- L12 ScPt3 in Pm-3m, (111) surface: DFT (r2SCAN) work function Φ 4.8 eV
- La3NbSb5 in P63/mcm: r2SCAN+rVV10 bulk modulus K 69 GPa
- NaRu2GeN in Cmcm: DFT (r2SCAN) mean atomic volume 15 Å3/atom
- NbPO4 in C2/c: DFT (r2SCAN) net magnetic moment μ 0.0 μB/atom
- Y3Cu2Ga in P21/m: r2SCAN+rVV10 volumetric mass density 5.86 g/cm3, cohesive energy per atom 4.43 eV/atom, D(E_F) 0.572 per eV per atom
- Na3GeTaSi3O12 in Ia-3: hybrid DFT (HSE06) heat of formation -2.5 eV/atom
- ScMo in P4/nmm: DFT-PBEsol net magnetic moment μ 0.0 μB/atom
- AgZn2AlS4 (102) in I-42m: DFT (r2SCAN) ionization energy 6.1 eV
- K2Zn4Mn2Si4O15 in Imm2: hybrid DFT (HSE06) max. atomic moment 4.03 μ_B, spontaneous magnetization 0.00 T, lowest energy among non-FM spin configurations, referenced to FM -46 meV per magnetic atom
- TiMn6Ge6 in P6/mmm: DFT (r2SCAN) mean atomic volume 14 Å3/atom
- Hf2GaSb3 (110) in P-4m2: DFT (r2SCAN) γ_surf 1.0 J m-2
- Ca12(SO)(O2)5F12 in P1: an optimally tuned hybrid (PBE-based) optimally tuned α_SR 43.0 %, spread of the WF selected for tuning 2.77 Å²
- Ni2Se in P4/nmm: DFT (r2SCAN) volumetric mass density 8.40 g/cm3, formation energy with respect to competing phases 236 meV/atom, cohesive energy per atom 3.95 eV/atom, D(E_F) 0.85 per eV per atom
- Sr2ZnGe2O7 melilite: hybrid DFT (HSE06) calculated energy band gap 5.0 eV; vs experiment: band gap = 4.31 eV (powder, 295 K, diffuse reflectance)
- TiCoGa in P-62m: DFT (r2SCAN) (remark: the magnetic order is undecided) max. atomic moment 0.93 μ_B, spontaneous magnetization 0.03 T, magnitude of the spin polarisation of the Fermi-level density of states 12 %, lowest energy among non-FM spin configurations, referenced to FM -15 meV per magnetic atom
- Al2CS in I-42d: r2SCANh net magnetic moment μ 0.0 μB/atom
- Eu2VO4 in I4/mmm: DFT (r2SCAN) modulus of rigidity (G) 83 GPa, Young modulus 212 GPa
- EuO in Fm-3m: r2SCAN+rVV10 volumetric mass density 8.82 g/cm3, formation energy with respect to competing phases -126 meV/atom, cohesive energy per atom 5.74 eV/atom, D(E_F) 0.51 per eV per atom; vs experiment: density = 8.25 g/cm³ (halite, calculated from molar volume)
- CaScBi in I4/mmm: DFT (r2SCAN) calculated energy band gap 0.0 eV
- Na2PdBr6 in P21/c: r2SCAN+rVV10 mean atomic volume 26 Å3/atom
- TaCo2B4 in Immm, (112) surface: DFT (r2SCAN) (remark: on (112), O next to Ta, H to B and Ta) DFT-r2SCAN reaction barrier for H2O dissociation from the adsorbed molecular precursor 0.74 eV, r2SCAN final-state (FS) energy of H2O split into neighbouring adsorbates -1.15 eV, E_TS for H2O dissociation in r2SCAN -0.245 eV
- molybdenum triboride (01-12) in R-3m: DFT (r2SCAN) γ_surf 2.8 J m-2
- Mg3Pd3Au2 in Pbam: DFT (r2SCAN) volumetric mass density 10.17 g/cm3, formation energy with respect to competing phases 3 meV/atom, cohesive energy per atom 3.66 eV/atom, D(E_F) 0.27 per eV per atom
- SrAl2Ge2O8 in P-3: hybrid DFT (HSE06) heat of formation -2.6 eV/atom